With RPBE//rev-vdW-DF2, we obtain for the reaction SiH3Cl* → SiH2Cl* + H* on Si-terminated tetragonal WSi2(112) precovered with 8.0 Cl per nm² (1.24 nm² cell) (remark: not checked against measurements; the surface itself rearranges; the layer rearranges into a lower form than its reference; the layer rearranges into a higher form than its reference, and a lower one may exist; the layer has a lower arrangement that the search missed; may include a further rebuilding of the surface) a reaction energy for separately adsorbed reactants and products of 0.50 eV.
Calculations on the gas-phase ligand exchange PtF6 + TiCl4 → PtClF5 + TiCl3F with ωB97M-V//ωB97X-D3(BJ) (remark: not checked against measurements; strong spin-orbit coupling is left out) yield a 298 K activation enthalpy for the triplet channel measured from the separated-reactant asymptote of -64.4 kJ mol⁻¹.
Calculations on the reaction Ga(C2H5)3(g) + NH2* → NH(Ga(C2H5)2)* + C2H6(g) (exchange with a surface group; the two bonds swap partners) at a surface Al atom on otherwise H-covered AlN(0001) (H on three top atoms in four, a neighbouring Al bears H, 1.00 nm² cell) with rev-vdW-DF2//r2SCAN+rVV10 (remark: not checked against measurements; a higher saddle may lie on the way; a lower path may exist; the saddle covers only a later part of the step; the saddle covers only part of the step; the saddle may be that of another motion; the surface rearranged as it relaxed) yield a reverse barrier from an intermediate of 1.62 eV.
Calculations on gaseous SbCl4 (name: antimony tetrachloride) with binary-encounter-Bethe (BEB) theory on G0W0 levels//ωB97X-D3(BJ) (remark: not checked against measurements) yield a total electron-impact ionization cross section Q_ion(10 eV) of 0.0392 Å², a total electron-impact ionization cross section Q_ion(12 eV) of 0.225 Å², a total electron-impact ionization cross section Q_ion(15 eV) of 2.51 Å², a total electron-impact ionization cross section Q_ion(20 eV) of 7.04 Å², a total electron-impact ionization cross section Q_ion(30 eV) of 12.9 Å² and a total electron-impact ionization cross section Q_ion(50 eV) of 17.2 Å².
Calculations on an O atom (bonded to 3 In and 1 Zn; 2.43 Å from the defect) at interstitial H (charge -1; as H on metal; nearest metals Zn at 1.7 Å, Ga at 2.0 Å, In at 2.2 Å, In at 2.3 Å and Zn at 2.9 Å) in amorphous In-Ga-Zn oxide (In:Ga:Zn = 2:3:1) with HSE06 on r2SCAN geometries (remark: such values missed their lab check; a learned potential made the glass; usually not the lowest form at this charge) yield a ¹⁷O quadrupolar coupling constant C_Q of -2.28 MHz.
With r2SCAN+rVV10, we obtain for the reaction O-W(NtBu)2(NMe2)* + H2O → O-W(NtBu)(NHtBu)(NMe2)(OH)* (addition across a double bond; following O-H* + W(NtBu)2(NMe2)2 → O-W(NtBu)2(NMe2)* + HNMe2; the grafted W is bonded to one O of the surface) on OH-terminated α-cristobalite SiO2(101) with 4.9 OH nm⁻² as single silanols (1.63 nm² supercell) a ZPVE correction to ΔE‡ referenced to the adsorbed reactants of -0.09 eV, a zero-point correction to ETS − E(separated reactants) of 0.01 eV, a ZPE correction to E_ads (before reaction) of 0.10 eV and a ZPE(product) − ZPE(separated reactants) of 0.13 eV.
With transition-state theory on ωB97M-V//r2SCAN+rVV10 with a CCSD(T) cluster correction, we obtain for the reaction C2H4(g) → C2H4* (addition to dangling bonds; one C atom bonds to the bare site) at a bare C atom on otherwise H-covered diamond(110) (a neighbouring C bears H, 1.07 nm² cell) (remark: r2SCAN+rVV10 missed its lab check on barriers) a log₁₀ of the rate of crossing the barrier from the gas, per free site, in s⁻¹, at p = 1 Torr and T = 700 °C of -0.5, a log₁₀ of the rate of crossing the barrier from the gas, per free site, in s⁻¹, at p = 1 Torr and T = 900 °C of 0.0 and a log₁₀ of the rate of crossing the barrier from the gas, per free site, in s⁻¹, at p = 1 Torr and T = 1100 °C of 0.4.
With r2SCAN, we obtain for a Zn atom (bonded to 5 O; 3.74 Å from the defect) at an O vacancy (charge 0; the missing O was bonded to 1 Ga and 2 Zn; nearest metals Zn at 1.3 Å, Ga at 1.6 Å, Ga at 2.8 Å, Zn at 2.9 Å and Zn at 3.4 Å) in amorphous InGaZnO_x (In/Ga/Zn molar ratio 1/3/6) (remark: such values missed their lab check; a learned potential made the glass) a ⁶⁷Zn C_Q of 21.7 MHz and a η (EFG) of 0.67.
With optB88-vdW//rev-vdW-DF2, we obtain for SiH2I2 adsorbed on the Si-terminated Mo3Si(110) surface pre-covered by 8.9 Cl nm⁻² (surface cell area 1.35 nm²) (remark: the same calculation in rev-vdW-DF2 missed its lab check on clean surfaces; it may split as it lands) an energy of adsorption (negative = exothermic) of -0.55 eV.
With HISS, we obtain for Cu replacing Al in α-alumina (total spin moment of 2 μB in the 0 charge state and 1 μB in the -1 charge state) (remark: this method missed its lab check) a (0/−1) charge transition level above the VBM of 2.80 eV and a (0/−1) charge transition level below the CBM of 6.64 eV.
With PBEsol (partly with r2SCAN force constants) + T-matrix, we obtain for Mo replacing C in 3C-silicon carbide (defect charge +2, Mo relaxes away from the ideal site) (remark: not checked against measurements; the defect's scattering is probably a little low; a charged defect's resonance can depend on the cell's size; from a small supercell, whose images affect the defect strongly) a minimum resonant phonon-scattering frequency, sharp or broad, from the phase shifts δ(ω) of 3.6 THz.
Calculations on the reaction N2O* → N2* + O* on Ru(0001) precovered with 1.3 COD per nm² (1.59 nm² cell, cod: 1,5-cyclooctadiene) with rev-vdW-DF2 (remark: this method missed its lab check on clean surfaces' barriers) yield a transition-state energy relative to the adsorbed reactant of 0.11 eV, a transition-state energy relative to the separately adsorbed products of 2.74 eV and an energy of the activated complex relative to the reactant in the gas phase of -1.31 eV.
With r2SCAN, we obtain for platinum dialuminide (space group Fm-3m, cubic) (CaF2-type lattice, compressed hydrostatically to 8 GPa) a lattice parameter a of 5.801 Å. Measurements on PtAl2 (Fm-3m) at ambient pressure find a = 5.91 Å (diffraction).
With HSE06 on r2SCAN geometries, we obtain for a Ga atom (bonded to 5 O; 3.72 Å from the defect) at an O vacancy (charge +2; the missing O was bonded to 2 Ga; nearest metals Ga at 2.5 Å, Ga at 2.9 Å, Ga at 3.2 Å, Ga at 3.4 Å and Ga at 3.6 Å) in non-crystalline Ga2O3 (remark: such values missed their lab check; a learned potential made the glass; includes a lasting rearrangement of the glass; the sign means little, as η is near 1) a ⁷¹Ga QCC (C_Q) of -19.6 MHz.
Calculations on C replacing O paired with Ga replacing Hf in ordered Hf0.5Zr0.5O2 (space group Pc, monoclinic) (polar orthorhombic phase, Hf and Zr in alternate (001) planes, charge 0, spin 1/2, on the O site with 2 Hf and 1 Zr at a mean 2.11 Å, about C1 symmetry, nucleus: O with 1 Ga at 1.95 Å and 2 Zr at 2.02 to 2.10 Å, 2.96 Å from the atom with the most spin) with DD-PBE0 on HSE06 geometries (remark: this charge is never the stable one) yield a ¹⁷O isotropic hyperfine coupling constant of -7.86 MHz, a ¹⁷O anisotropic hfi parameter (A∥ − a)/2 of -2.69 MHz and a net spin within the atom's Voronoi cell of 0.018 electrons.
Calculations on Co(iPr-dad)2 adsorbed on Co/Si-terminated CoSi(100) precovered with 10.2 H per nm² (1.56 nm² cell, iPr-dad: 1,4-diisopropyl-1,4-diazabutadiene) with r2SCAN+rVV10//rev-vdW-DF2 (remark: the same calculation in rev-vdW-DF2 missed its lab check on clean surfaces; the energy of spin polarization is rev-vdW-DF2's; the slab's lower magnetic state isn't used) yield an energy of adsorption (negative = exothermic) of -0.94 eV.
Calculations on gaseous SnMe2F2 (name: difluorodimethyltin) with binary-encounter-Bethe (BEB) theory on Hartree-Fock orbitals with an ωB97M-V threshold (remark: this method missed its lab check) yield a peak electron-impact TICS of 10.2 Å².
With rev-vdW-DF2, we obtain for CH3(ads) on Ir(111) with an initial acetylacetonate coverage of 1.9 per nm² (1.61 nm² cell, acac: acetylacetonate) (remark: this method missed its lab check on clean surfaces; the clean surface's cell may differ in width) a change in adsorption energy relative to the clean surface (positive = weaker binding) of 0.00 eV.
Calculations on solid Ta(iPr-guan)(C5Me5)(NtBu) (molecular crystal in the P21/c structure, primitive cell of 4 formula units) with r2SCAN+rVV10//rev-vdW-DF2 (remark: the same calculation in rev-vdW-DF2 missed its lab check on differences between like compounds) yield a sublimation energy at 0 K without ZPE of 141.6 kJ mol⁻¹ and a subl. enthalpy (298 K, ΔE_static − 2RT approximation) of 136.7 kJ mol⁻¹.
With r2SCAN+rVV10, we obtain for a reconstructed hydroxylated tetragonal SrTiO3(001), SrO-terminated, with OH bridging two Sr and lattice OH, after replacing 0.8 OH per nm² by F (1.21 nm² surface cell) a ΔE_vac vs. the unmodified surface (referenced to the potential deep in the slab) of 0.28 eV.
With r2SCAN+rVV10, we obtain for a surface Pt atom (bonded to 9 Pt, and to Ru of the adsorbate; 1.2 Å below the adsorbate-free surface's top heavy atom; one of 2 alike) beside the adsorbed product of the step RuCp2 → Ru(C5H5)* + C5H5* on (2×2)-O_fcc/Pt(111) at θ_O = 0.25 (0.94 nm⁻² coverage) (remark: the program warned about the relaxation's electronic state; the product may have lower forms) a shortest Pt-Pt bond distance of 2.73 Å, a max. Pt-Pt bond distance of 2.91 Å and a Pt(surface)-Ru(adsorbate) bond distance of 2.66 Å.
With harmonic transition-state theory on RPBE//rev-vdW-DF2, we obtain for adsorbed Si3H8 → adsorbed SiH3SiH2SiH2 + adsorbed H on Ni/Si-terminated NiSi(111) bearing 0.6 iPr-dad ligands per nm² (1.54 nm² cell, iPr-dad: 1,4-diisopropyl-1,4-diazabutadiene) (remark: getting through the layer probably has a higher barrier; no saddle, as the path falls straight to the products) a log10 of the reverse rate constant in s⁻¹ at 300 °C, per site at unit coverages of 3.5 and a log₁₀ of the reaction probability per gas-surface collision at 300 °C, without blocking by the layer of -9.0.
Calculations on the reaction Si3H8* → SiH3SiH2* + SiH3* on Ni-terminated δ-Ni2Si(100) (axes b < a < c) precovered with 5.7 Cl per nm² (1.05 nm² cell) with optB88-vdW//rev-vdW-DF2 (remark: the same calculation in rev-vdW-DF2 missed its lab check on clean surfaces' barriers; an adsorbed state may be short-lived; it may split as it lands; only an estimate, as no saddle converged) yield a transition-state energy relative to the adsorbed reactant of 0.89 eV.
With HSE06, we obtain for an interstitial Ag atom in c-boron nitride (remark: the guest may have taken a host atom's site) a nearest-neighbor Ag-N distance (charge state +1) of 1.93 Å, a nearest-neighbor Ag-N distance (charge state -1) of 1.91 Å and a nearest-neighbor Ag-N distance (charge state -3) of 1.91 Å.
With r2SCAN+rVV10, we obtain for a 5-atom molybdenum cluster supported on bare β-Si3N4(0001) (most stable structure located, not reacted with the substrate) (remark: this method missed its lab check; includes a change of depth between the clusters; the surface is metastable, as it has a lower form; the flat form isn't level) an energy to split into supported clusters of 3 and 2 atoms of -1.16 eV.
With rev-vdW-DF2//r2SCAN+rVV10, we obtain for the reaction O-H* + Sn(tBu)(NMe2)3 → O-Sn(tBu)(NMe2)2* + HNMe2 (first ligand exchange) on hydroxylated bixbyite In2O3(111) with 3.4 bridging OH/nm² (1.78 nm² surface cell) (remark: r2SCAN+rVV10 missed its lab check on barriers; the path ends above the lowest product, and the step's own rise may be far lower) an Ea,overall incl. desorption (largest energy increase from any state to a later one) of 0.68 eV.
Calculations on a Ga atom (neighbours O at 1.87, 1.87 and 1.95 Å; H at 1.56 Å; nearest metal Ga at 3.03 Å; 1.56 Å from the defect) at an O vacancy holding one H (charge +1; as H on metal; the missing O was bonded to 2 Ga and 1 Zn; nearest metals Ga at 1.8 Å, Ga at 2.2 Å, Zn at 2.4 Å, Ga at 2.9 Å and Ga at 3.1 Å) in amorphous Ga-Zn-O with Ga:Zn = 5:1 with LAK ΔSCF on r2SCAN geometries (remark: not checked against measurements; a learned potential made the glass; without the cell's charged background, about 0.2 eV higher per unit of positive charge) yield a Ga 2p binding energy relative to the average for gallium in the defect-free film of 0.39 eV.
Calculations on an O atom (neighbours Ga at 1.79 Å (which has 4 O), In at 2.04 Å (5 O), In at 2.27 Å (4 O); 3.27 Å from the defect) at an O vacancy (charge 0; the missing O was bonded to 2 In and 1 Ga; nearest metals In at 1.7 Å, In at 1.9 Å, Ga at 2.0 Å, In at 3.6 Å and In at 3.8 Å) in amorphous In-Ga oxide (In:Ga = 2:1) with r2SCAN with half a core hole (remark: such values missed their lab check; a learned potential made the glass) yield a chemical shift of the O K absorption edge onset vs. the same atom with the defect absent of -0.71 eV and a centre-of-gravity shift of the O K-edge absorption spectrum with respect to the same atom in the defect-free cell of -0.04 eV.
With PBE0-D3(BJ)/SMD//B3LYP-D4, we obtain for the cleavage by F⁻ with NH4⁺ of the Si–O bond of Si(NH2)2(OH)–OSiH3, a silicon oxynitride cluster, in aqueous medium (microsolvated by 3 additional H2O, c(preassociated etchant) = 1 mol/L, associative path) (remark: this method missed its lab check) a relative Gibbs energy of the pre-reactive complex (25 °C, separated reactants as zero) of 9.5 kJ mol⁻¹, a Gibbs free energy of the first transition state (Si-O bond formation and H transfer) relative to the separated reactants at 25 °C of 59.7 kJ mol⁻¹, a Gibbs free energy at 25 °C of adduct intermediate Int1 referenced to the infinitely separated reactants of 0.6 kJ mol⁻¹, a relative Gibbs energy of TS2 (hydrogen transfer, 25 °C, separated reactants as zero) of 25.5 kJ mol⁻¹, a second-intermediate free energy referenced to the free reactants (adduct, 25 °C) of -7.7 kJ mol⁻¹ and a ΔG(isolated reactants → TS3) at 25 °C with the Si-F bond forming in TS3 of 29.8 kJ mol⁻¹.
With r2SCAN+rVV10, we obtain for the removal of one surface atom as TaO2(g) on initially bare c-TaN(100), with 2.6 N per nm² each exchanged for 2 O (0.77 nm² surface cell) (remark: not checked against measurements; a rebuilt layer, which a real surface needn't reach; an upper bound; r2SCAN+rVV10's magnetism here may be an artefact; the starting surface has a lower form) a removal energy at the easiest site found, with any ligands taken from the surface of 9.57 eV.
Calculations on the reaction MoH2Cp2* → MoHCp2* + H* on Mo(110) with r2SCAN+rVV10//rev-vdW-DF2 (remark: the same calculation in rev-vdW-DF2 missed its lab check; it probably has a faster way to split) yield an energy of the activated complex relative to the reactant in the gas phase of -4.88 eV.
Calculations on the recoil ejection of H2O from the surface of bare amorphous InGaZnO4 plus 6.0 HCl/nm² (T = 0 K, supercell area 1.16 nm², outward normal recoil of the whole H2O species, with its O atom 1.87 Å deeper than the topmost atom and 1 O–Ga bond to the surface) with r2SCAN molecular dynamics (remark: not checked against measurements; may be off, as the trajectory didn't conserve energy well; a learned potential made the glass) yield an estimated kinetic energy of outward center-of-mass motion of escaped H2O for a recoil of 2.936 eV of 0.14 eV.